DFT results

the calcium copper oxide CaCuO2 (space group Pmmn, orthorhombic) was studied in PBEsol+U, where its largest atomic spin magnetic moment equals 0.664 μ_B. In experiments on CaCuO2 (P4/mmm), the ordered moment is 0.51 μB (for Cu). the yttrium ruthenium oxide YRuO3 (space group Pnma, orthorhombic) was studied in DFT-HSE06, where its largest atomic spin magnetic moment equals 0.818 μ_B. Experimentally, YRuO3 (Pnma) has an ordered moment of 0.33 μB (for Ru, 1.7 K, neutron powder diffraction). Within DFT-r2SCAN, rhombohedral BiFeO3 (space group R3c) (+5.4% shear strain between [0001] and [11-20]) is found to have a largest atomic spin magnetic moment of 3.869 μ_B, a strain-induced change in total energy of 3.771 meV/atom and a shearing stress of 1.796 GPa. When unstrained BiFeO3 (rhombohedrally distorted perovskite, R3c) is measured, the ordered moment is 4.11 μB (single crystal, for Fe). Within DFT-r2SCAN, the rubidium iron gallium fluoride RbFeGaF6 (space group P312, trigonal) (shear strain of +2.4% between the [0001] and [1-100] directions) is found to have a largest atomic spin magnetic moment of 3.591 μ_B and a shearing stress of 0.311 GPa. Within DFT (LDA), the hafnium ruthenium nitride Hf2Ru3N5 (space group I4/mmm, tetragonal) (lattice fixed to that of Hf2Ti3N5) (remark: doubtful: the result may have an error that comes from the set-up or the analysis) is found to have a largest atomic spin magnetic moment of 0.632 μ_B. Within OFR2, intermetallic Nb2CoIrPt8 (space group P-4m2, tetragonal) is found to have a largest atomic spin magnetic moment of 1.986 μ_B. Within DFT-r2SCAN, MnO8Sc2Te (space group Cmmm, orthorhombic) (in the ferromagnetic phase) is found to have a largest atomic spin magnetic moment of 2.872 μ_B and a median of the energy distribution of optical transitions of 6.459 eV. the titanium vanadium niobium oxide TiV2NbO8 (space group P2/m, monoclinic) was studied in DFT-HSE06, where its largest atomic spin magnetic moment equals 1.412 μ_B. O2TeU2 (space group I4/mmm, tetragonal) was studied in PBEsol+SOC, where its largest atomic spin magnetic moment equals 2.258 μ_B and its magnitude of the largest atomic orbital magnetic moment equals 1.677 μ_B. Within DFT-r2SCAN, B2Ba2MnO6 (space group C2/m, monoclinic) (magnetic moments reversed on every other (110) plane) is found to have a largest atomic spin magnetic moment of 4.550 μ_B and an energy difference ΔE with respect to the ferromagnetically initialised state of -7.07 meV per Mn atom. the barium cerium cobalt oxide BaCeCo2O6 (space group P4/mmm, tetragonal) was studied in optB86b-vdW+SOC (remark: doubtful), where its largest atomic spin magnetic moment equals 0.802 μ_B. Within DFT-HSE06, Ta2VO6 (space group P42/mnm) (remark: not the ground state) is found to have a largest atomic spin magnetic moment of 2.541 μ_B. BrCa2CrO3 (space group P4/nmm, tetragonal) was studied in optB86b-vdW (remark: not the ground state), where its largest atomic spin magnetic moment equals 2.660 μ_B. Within DFT-PBEsol, trirutile Cr2O6Te (in the ferromagnetic phase) is found to have a largest atomic spin magnetic moment of 2.366 μ_B. Experiment gives Cr2O6Te (P42/mnm) an ordered moment of 2.45 μB (for Cr, 4.2 K). Br2Cl2CrRb2 (space group I4/mmm, tetragonal) (magnetic moments reversed on every other (101) plane) was studied in HSEsol, where its largest atomic spin magnetic moment equals 3.668 μ_B. Within optB86b-vdW, the potassium ruthenium oxide KRuO3 (space group P2_1/c, monoclinic) (remark: doubtful) is found to have a largest atomic spin magnetic moment of 0.147 μ_B. Within rev-vdW-DF2, Br2IV (space group Ama2, orthorhombic) (90° spin spiral) is found to have a largest atomic spin magnetic moment of 1.772 μ_B and an energy relative to the ferromagnetically initialized solution of 15.37 meV per V atom. the gadolinium lutetium oxide GdLuO3 (space group P6_3/mmc, hexagonal) (lattice fixed to that of GdScO3) was studied in DFT-HSE06, where its largest atomic spin magnetic moment equals 6.833 μ_B. the cesium vanadium chloride CsVCl3 (space group P6_3/mmc, hexagonal) was studied in TASK, where its largest atomic spin magnetic moment equals 2.743 μ_B. As measured, it has an ordered moment of 1.97 μB (for V, neutron diffraction). Within DFT-r2SCAN, the calcium magnesium nickel selenide CaMg2NiSe4 (space group Fmmm, orthorhombic) is found to have a largest atomic spin magnetic moment of 1.317 μ_B. the barium copper chromium fluoride BaCuCrF6 (space group C2, monoclinic) was studied in MGGAC, where its largest atomic spin magnetic moment equals 2.873 μ_B. Mn2RhSe4 (space group C2/m) (spins up-up-down) was studied in WC, where its largest atomic spin magnetic moment equals 2.794 μ_B and its ΔE vs. the calculation with initially parallel spins equals 13.31 meV per Mn atom. Within HSE12s, the manganese sulfide MnS2 (space group P-3m1, trigonal) ((0001)-plane biaxial strain: +3.6%) is found to have a largest atomic spin magnetic moment of 3.875 μ_B. When unstrained MnS2 (Pa-3) is measured, the ordered moment is 5 μB (for Mn, 4.2 K). Within AM05, CoMnVS4 (space group Cm) (spins 120° spiral) is found to have a largest atomic spin magnetic moment of 1.090 μ_B. Within DFT (LDA), the cobalt chromium rhodium selenide CoCrRhSe4 (space group Cm, monoclinic) (↑↑↓ spin order) is found to have a largest atomic spin magnetic moment of 2.393 μ_B and a total energy with respect to the solution started from parallel spins of 2.212 meV per Cr atom. the barium manganese molybdenum oxide Ba2MnMoO6 (space group Fm-3m, cubic) was studied in LDA+U (remark: doubtful: the result may owe much to the strain of another method's geometry), where its largest atomic spin magnetic moment equals 4.274 μ_B. Experimentally, it has an ordered moment of 3.87 μB (for Mn, 1.5 K, neutron powder diffraction). the bismuth thallium iron oxide BiTl2FeO6 (space group P1, triclinic) (120° spin spiral) was studied in AM05, where its largest atomic spin magnetic moment equals 3.619 μ_B and its energy relative to the FM-initialized state equals -54.25 meV per Fe atom. ZnFeO2 (space group Pmmm) was studied in DFT-HSE06, where its largest atomic spin magnetic moment equals 3.553 μ_B. Within DFT-r2SCAN, CrMn2Ni (space group Fm-3m) is found to have a largest atomic spin magnetic moment of 3.418 μ_B. Within DFT-r2SCAN, the strontium copper bismuth fluoride SrCu2BiF8 (space group P-1, triclinic) (lattice fixed to that of SrAg2BiF8) is found to have a largest atomic spin magnetic moment of 0.435 μ_B. Within DFT-HSE06, L12 CoNi3 is found to have a largest atomic spin magnetic moment of 2.144 μ_B. As measured, CoNi3 (Fm-3m) has an ordered moment of 1.9 μB (for Co, neutron diffraction). ClEuH (space group P4/nmm, tetragonal) (+1% uniaxial deformation along [110], cell otherwise fixed) was studied in PBEsol+U, where its largest atomic spin magnetic moment equals 6.780 μ_B.